Calculated properties

α-Ti (P63/mmc), +1% biaxial strain in the (11-20) plane, other dimensions held
functional: r²SCAN
mean nearest-neighbour distance: 2.892 Å
minimum first-shell coordination distance d_min of Ti: 2.892 Å
longest center-to-vertex distance in the Ti coordination polyhedron: 2.957 Å

VFe2Pt2 (C2/m), +1% uniaxial strain along [010]
functional: GGA-PBEsol
remark: doubtful
a: 8.295 Å
lattice parameter b: 3.766 Å
length of lattice vector c: 5.909 Å
mass density: 13.94 g/cm³
mean nearest-neighbour distance: 2.610 Å
minimum first-shell coordination distance d_min of Fe: 2.608 Å

TaNbW2Co8 (P3m1)
functional: PET-OMat-S (machine-learned potential)
enthalpy of formation: -0.08 eV atom⁻¹

NaSrSbCl6 (P312)
functional: HLE17
remark: doubtful
directional harmonic mean hole mass ⟨1/m_h*⟩⁻¹: 1.933 m₀

FeCoNi2 (I4/mmm), +2.4% biaxial strain in the (001) plane
functional: AM05
magnetic moment per atom: 1.43 μ_B/atom

Pt3B2 (Imma)
functional: SG4
average DOS within approximately ±0.2 eV of the Fermi level: 0.379 states/eV per atom

V2Mn3CoSn2 (R3m)
functional: MACE-MPA-0 (machine-learned potential)
incompressibility: 128 GPa

BeCu2PbSe4 (I-42m)
functional: PET-OMAD-S (machine-learned potential)
Hill shear modulus: 22.00 GPa
E_Hill: 58.88 GPa
C11: 82.08 GPa
C12: 50.36 GPa
C13: 52.29 GPa
C33: 71.92 GPa

C11b Cr2Al, +0.5% uniaxial strain along [001]
functional: HSE
average DOS within approximately ±0.2 eV of the Fermi level: 0.454 states/eV per atom
mean magnitude of the group velocity on the Fermi surface: 5.033 10⁵ m/s

RbLiPtF6 (P312)
functional: HSEsol+SOC
calculated band-gap energy: 4.73 eV

InGa5N5As (P3m1)
functional: DFT-LDA
average DOS within approximately ±0.4 eV of the Fermi level: 0.113 states/eV per atom

LiFeI4 (P2/m), spins alternating (010) planes
functional: rev-vdW-DF2
largest single-site spin moment (m_max): 3.361 μB
E − E_FM (reference started ferromagnetic): -86.16 meV per Fe atom

ScPd2Sb (Fm-3m)
functional: GGA-PBEsol
remark: without LO-TO splitting
highest Γ-point phonon frequency: 195 cm-1

CsCdInP2 (C2/m)
functional: PET-MAD-S 1.6 (machine-learned potential)
remark: without LO-TO splitting
highest Γ-point phonon frequency: 336 cm-1

Nb3TeI7 (P3m1), +1.6% uniaxial strain along [11-20]
functional: r²SCAN+D3(BJ)
volume: 32.4 A^3/atom

MoS2 (P63mc)
functional: BEEF-vdW
volume: 19.2 A^3/atom
observed: MoS2 (R3m): volume = 17.61 Å³/atom (diffraction)

HfHgS2 (R-3m)
functional: PET-OMAD-S (machine-learned potential)
incompressibility: 25 GPa

VCr7 (P4/mmm)
functional: TPSS
calculated band-gap energy: 0.00 eV

Cu2ZrTe3 (P21/m)
functional: rev-vdW-DF2
mass density: 6.499 g/cm³
mean nearest-neighbour distance: 2.666 Å
a: 7.579 Å
lattice parameter b: 3.970 Å
length of lattice vector c: 10.55 Å
cell angle beta (conventional cell): 104.6 deg

Zn4O3S (I-42m)
functional: MACE-MPA-0 (machine-learned potential)
enthalpy of formation: -1.32 eV atom⁻¹

Ge2S3H2 (R-3), -0.75% biaxial strain in the (0001) plane
functional: GW (G₀W₀@r²SCAN)
calculated lowest direct bandgap: 4.705 eV

Hf2CrRh (P4/mmm)
functional: mTASK
average DOS within approximately ±0.2 eV of the Fermi level: 0.516 states/eV per atom
mean magnitude of the group velocity on the Fermi surface: 3.601 10⁵ m/s
spin polarisation near the Fermi level: -40.21 %
largest single-site spin moment (m_max): 2.271 μB

Cs4TiO4 (C2/m)
functional: MACE-MPA-0 (machine-learned potential)
remark: doubtful: it relaxed to a cell whose proportions differ from the given one's by over 8%
volume: 27.8 A^3/atom

AuAlGeSe4 (I-4)
functional: mBEEF
conduction-band effective mass: 0.16 m₀

MnFe2Co4Pd2 (P3m1)
functional: PET-OMat-S (machine-learned potential)
enthalpy of formation: 0.09 eV atom⁻¹

Sc4ZrFe5 (P4/mmm)
functional: GGA-PBEsol
average DOS within approximately ±0.2 eV of the Fermi level: 1.270 states/eV per atom
spin polarisation near the Fermi level: -58.32 %
largest single-site spin moment (m_max): 1.016 μB

Zn4SiGe3O12 (Cm)
functional: GW (G₀W₀@PBEsol)
calculated band-gap energy: 5.19 eV

C22H12N2O2S (P-1), at 1 GPa
functional: HSE06+D3(BJ)
calculated band-gap energy: 1.41 eV

BaCaGeS4 (P21/m), -3% uniaxial strain along [100], other dimensions held
functional: evGW0@PBEsol
calculated band-gap energy: 4.13 eV

Ru2CuAl (P4/mmm)
functional: r²SCAN
volume: 12.9 A^3/atom

Mo2Ir3Ni3 (P-6m2)
functional: PET-OMat-S (machine-learned potential)
incompressibility: 276 GPa

C4H11NO2Se (Pmn21), on the lattice of C4H11NO2S
functional: DSH
calculated lowest direct bandgap: 8.195 eV